Calculated properties

gadolinium(III) chloride (GdCl$_3$) in P6$_3$/m, #176 | LDA | net magnetic moment μ: 1.75 μB/atom; vs experimental value: saturation moment per atom = 1.75 μB
SnGeSe2 in Pmn21 | GW (G0W0 from PBE) | computed E$_g$^dir: 1.095 eV
KSbO$_2$ in C2/c, #15 | GGA-PBE | m$_h$* (harmonic average over directions): 1.893 m0
AlCu intermetallic in P3m1, #156 | r²SCAN | DOS near E$_F$ (about ±0.2 eV): 0.298 states/eV per atom
K$_4$CdP$_2$ (potassium cadmium phosphide) in R$\bar{3}$m, #166 | LDA | length of lattice vector a: 5.512 Å | cell parameter along the c axis: 26.48 Å | mass per unit volume: 2.365 g cm⁻³ | avg. NN distance r$_{NN}$: 2.848 Å | minimum distance from P to its nearest neighbors: 2.369 Å | longest P–X distance (X = first-shell neighbor): 2.369 Å; vs experimental value: a = 5.681 Å (single crystal, single-crystal X-ray diffraction)
NaMgAs in P4/nmm, -0.5% uniaxial strain along [100] | r²SCAN | energy difference ΔE with respect to the unstrained lattice: 0.140 meV atom⁻¹ | uniaxial normal stress (compression negative): -0.395 GPa
ordered Mg$_{0.5}$Zn$_{0.5}$Te in P$\bar{4}$m2, #115, under biaxial strain of +1% in the (001) plane | HSE06@PBE | computed E$_g$^dir: 2.345 eV
CuSn$_3$ intermetallic in P6$_3$/mmc, #194, with the lattice vectors of CuIn$_3$ | GGA-PBEsol | computed bandgap energy: 0.00 eV
FeSb in P63/mmc, no spin | LAK | DOS near E$_F$ (about ±0.4 eV): 0.940 states/eV per atom
molybdenum(IV) telluride (MoTe$_2$), 2D sheet, uniaxial strain ε$_{yy}$ = +1.5%, y in-plane and ⊥ shortest lattice vector | PW91 | computed bandgap energy: 0.00 eV
MgZn$_5$O$_6$ (magnesium zinc oxide) in Cm, #8, under uniaxial strain of -2% in the [100] direction | GGA-PBEsol | length of lattice vector a: 11.59 Å | cell parameter along the b axis: 3.271 Å | cell parameter along the c axis: 7.704 Å | mass per unit volume: 5.251 g cm⁻³ | avg. NN distance r$_{NN}$: 1.967 Å | minimum distance from Zn to its nearest neighbors: 1.966 Å
ordered Mg$_{0.25}$Cd$_{0.375}$Zn$_{0.375}$O in P3m1, #156, under uniaxial strain of +2.4% in the [0001] direction | LDA | m$_h$* (harmonic average over directions): 0.614 m0 | energy difference ΔE with respect to the unstrained lattice: 2.688 meV atom⁻¹ | uniaxial normal stress (compression negative): 2.901 GPa
aluminum orthophosphate (AlPO$_4$) in P$\bar{4}$2$_1$m, #113 | CHGNet 0.3.0 (machine-learned potential) | atomic volume: 8.2 A^3/atom; vs experimental value: AlPO4 (P3121): volume = 12.86 Å³/atom (diffraction)
Heusler LiAg$_2$In | LDA | computed bandgap energy: 0.00 eV
CaCd$_2$ intermetallic in P6$_3$/mmc, #194 | GGA-PBEsol | elastic stiffness coefficient c$_{33}$: 104.5 GPa | elastic stiffness coefficient c$_{44}$: 27.17 GPa | isotropic Poisson ratio (VRH): 0.246 | polycrystalline longitudinal elastic wave velocity v$_l$: 3.798 km/s | shear sound speed (polycrystalline): 2.203 km/s | θ$_D$ from the mean sound velocity: 251.9 K
ordered GaTe$_{0.5}$Se$_{0.25}$S$_{0.25}$ in Cm, #8 | LDA (remark: doubtful: it includes the strain energy of another functional's geometry) | heat of formation: -0.44 eV/atom